DFT results

We ran EAM (force field) on CoCu₅ in P4/mmm and found that its volume per atom is 11.7 Å³/atom.
We ran DFT (PBE) on MnFe₃PdNi₃ in P4mm (remark: doubtful) and found that its density of states within about 0.2 eV of the Fermi energy is 0.759 states/eV per atom and its electron spin polarization in an energy window around EF is -52.46 %.
We ran DFT (PBE) on HfTi₂N₃ in Immm (-1.2% axial strain in the [100] direction) and found that its longest center-to-vertex distance in the Ti coordination polyhedron is 2.204 Å and its average transverse strain is 0.289 %.
When PbHfO2S in P4/mmm (at 9 GPa) is calculated with PET-OMat-S (machine-learned potential) (remark: without LO-TO splitting), the highest optical phonon frequency at Γ is 549 cm⁻¹.
We ran DFT (PBEsol) on PdSeS in Pca21 (+3.38% shear strain between [010] and [001]) and found that its energy relative to the unstrained structure is 0.410 meV per atom and its shear component of the stress tensor is 0.197 GPa.
When NaInO₂ in R3̄m (external pressure of 20 GPa) is calculated with PET-OMAD-S (machine-learned potential), the volume per atom is 10.7 Å³/atom.
We ran DFT (PBEsol) on cubic double perovskite Ba₂CaOsO₆ (external pressure of 3 GPa) and found that its volume per atom is 14.0 Å³/atom. Experimentally, Ba2CaOsO6 (Fm-3m) at ambient pressure has a volume of 14.60 Å³/atom (diffraction).
We ran revPBE on L11 PtCu in R-3m (remark: doubtful: it includes the strain energy of another functional's geometry) and found that its ΔE (vs. P3m1 phase) is -57.95 meV per atom.
We ran DFT (PBE) on Ba2TaSnO6 in P4/mmm (remark: doubtful) and found that its density of states within about 0.2 eV of the Fermi energy is 0.101 states/eV per atom.
When MnRhNiSn in F4̄3m is calculated with rSCAN, the total magnetic moment per atom is 1.20 μB per atom. Experiment gives MnRhNiSn (L2_1 Heusler, Fm-3m) a saturation moment per atom of 1.01 μB.
When moissanite-6H (SiC) is calculated with DFT (PBE), the directional harmonic mean hole mass ⟨1/mh*⟩⁻¹ is 0.625 mₑ. Experimentally, it has a hole mass of 1 m_e (6H, single overall value).
We ran DFT (r2SCAN) on Nb₅N₆ in P6₃/mcm (biaxially strained by -1% in the (112̄0) plane) and found that its a is 5.179 Å, its cell length c is 10.30 Å, its density is 7.551 g/cm3, its ⟨dNN⟩ is 2.133 Å, its minimum first-shell distance around Nb is 2.116 Å and its longest center-to-vertex distance in the Nb coordination polyhedron is 2.195 Å. When unstrained Nb5N6 (P63/mcm) is measured, a = 5.193, c = 10.38 Å (diffraction).
When B3 BeS is calculated with HSE06@PBE, the calculated direct gap Eg,dir is 6.835 eV.
We ran HSE06@PBE on Mg₂GeSiO₆ in Cc and found that its calculated direct gap Eg,dir is 5.704 eV.
We ran RPBE on In₂O₃ in P3̄m1 and found that its volume per atom is 14.0 Å³/atom. Experiment gives In2O3 (R-3c) a volume of 12.61 Å³/atom (diffraction).
When TaCoNiAl in P4mm is calculated with DFT (r2SCAN), the density of states within about 0.2 eV of the Fermi energy is 0.677 states/eV per atom and the ⟨vF⟩ is 3.439 10⁵ m/s.
We ran DFT (r2SCAN) on AuAg2Sn2 in Aea2 and found that its density of states within about 0.2 eV of the Fermi energy is 0.282 states/eV per atom.
When Co₄SiGe₃ in R3 (biaxially strained by +1% in the (0001) plane) is calculated with MACE-MPA-0 (machine-learned potential), the energy relative to the unstrained structure is 2.587 meV per atom and the mean in-plane stress (negative in compression) is 3.404 GPa.
When Lu2ScInN4 in I-4m2 (-1.5% biaxial strain in the (110) plane) is calculated with RPBE, the calculated bandgap energy is 0.66 eV.
When an atomically thin sheet of Hf₂ZrS₂Se₄ is calculated with DFT (r2SCAN), the directional harmonic mean hole mass ⟨1/mh*⟩⁻¹ is 0.223 mₑ.
When SnSiGe₂ in Pm is calculated with DFT (PBE), the density of states within about 0.4 eV of the Fermi energy is 0.062 states/eV per atom and the energy per atom referenced to the Pm-ordered phase with 56% unlike pairs is 11.23 meV per atom.
When La₃TiBi₂O₉ in Cmmm is calculated with MACE-MPA-0 (machine-learned potential), the lowest q = 0 optical phonon frequency ν_opt (minus sign if imaginary) is -232.4 cm⁻¹.
We ran DFT (PBEsol) on MgZnSi₂N₄ in P2₁ ((001) biaxial strain, ε∥ = +1.5%, ε⊥ = 0) and found that its ⟨dNN⟩ is 1.835 Å, its minimum first-shell distance around Zn is 2.057 Å and its longest center-to-vertex distance in the Zn coordination polyhedron is 2.090 Å.
We ran DFT-LDA on WTaS₃Se in Pm and found that its calculated bandgap energy is 0.00 eV.